Simulation summary

According to DFT-PBEsol, tetragonal AlCu2Mo [P4mm] has a bulk modulus of 178 GPa.

At the DFT-PBEsol level, orthorhombic ordered CsLaZn0.5Cd0.5S3 [Amm2] shows a bulk modulus of 25 GPa.

At the DFT-HSE06 level, trigonal YCdCsF6 [P312] shows a bulk modulus of 23 GPa.

At the PET-OMat-S (machine-learned potential) level, tetragonal SnAl2Te [I-42d] shows a bulk modulus of 39 GPa.

According to DFT-r2SCAN, hexagonal ZrTaB4 [P6/mmm] has a bulk modulus of 278 GPa.

According to rVV10, triclinic Mo2WVS6Se2 [P1] has a bulk modulus of 55 GPa.

According to DFT-PBEsol, trigonal ordered Mg0.25Cd0.25Hg0.5Te [P3m1] has a bulk modulus of 40 GPa.

At the PET-OMat-S (machine-learned potential) level, SbCrF6 [R-3] (remark: doubtful: it relaxed to a cell whose proportions differ from the given one's by over 8%) shows a bulk modulus of 14 GPa.

At the MACE-MPA-0 (machine-learned potential) level, tetragonal ordered Cd0.4Zn0.6Te [I-4m2] shows a bulk modulus of 41 GPa.

At the DFT-PBEsol level, orthorhombic Al2Cu2PtAg3 [Fmmm] shows a bulk modulus of 149 GPa.

According to DFT-PBEsol, monoclinic Al2BNP2 [Cm] has a bulk modulus of 135 GPa.

According to optB86b-vdW, cubic ZnPtHfMg [F-43m] has a bulk modulus of 131 GPa.

According to PET-MAD-S 1.6 (machine-learned potential), KNaLiAsS4 [I-4] has a bulk modulus of 28 GPa.

According to DFT-PBEsol, monoclinic AuNa4I2Cl [P2/m] has a bulk modulus of 19 GPa.

According to DFT-PBEsol, MgGeAs2O8 [C2/m] has a bulk modulus of 81 GPa.

According to DFT-r2SCAN, cubic SnN2 [Pa-3] has a bulk modulus of 212 GPa. Experiment gives SnN2 (Pa-3) a bulk modulus of 219 GPa.

At the DFT (LDA) level, monoclinic GeSeS [P2/m] shows a bulk modulus of 42 GPa.

According to EAM (force field), monoclinic AuAgTa10 [C2/m] has a bulk modulus of 173 GPa.

At the PET-MAD-S 1.6 (machine-learned potential) level, rhombohedral NbYP2 [R-3m] shows a bulk modulus of 121 GPa.

According to DFT-PBEsol, orthorhombic AuNb [Pmma] has a bulk modulus of 203 GPa.

At the DFT-PBEsol level, tetragonal Hf4Sc [I4/m] shows a bulk modulus of 96 GPa.

According to PET-OMAD-S (machine-learned potential), tetragonal PdPtGe4 [P4/mmm] has a bulk modulus of 116 GPa.

According to DFT-PBEsol, monoclinic BaAs2 [C2/c] has a bulk modulus of 47 GPa.

At the DFT-PBEsol level, hexagonal BiLiNa2 [P6_3/mmc] shows a bulk modulus of 21 GPa.